Simulation summary

In experiments on Cs (Im-3m), the volume is 110.45 Å³/atom (5 K, diffraction). DFT (PBEsol) predicts that fcc Cs has a volume of 110 Å³ per atom.

GFN1-xTB (tight binding) predicts that a sheet of WMoSe4 (+3% biaxial strain in its plane) has an energy relative to the unstrained cell of 18.42 meV/atom and a mean in-plane stress, positive in tension of 2.921 N/m.

PET-MAD-S 1.6+D3(BJ) (machine-learned potential) gives ordered AlP0.75Sb0.25 in #38 a formation energy of -0.5 eV per atom.

B3LYP gives ZrS2 in #164 ((0001)-plane biaxial strain: -0.5%) a theoretical smallest direct gap of 2.619 eV.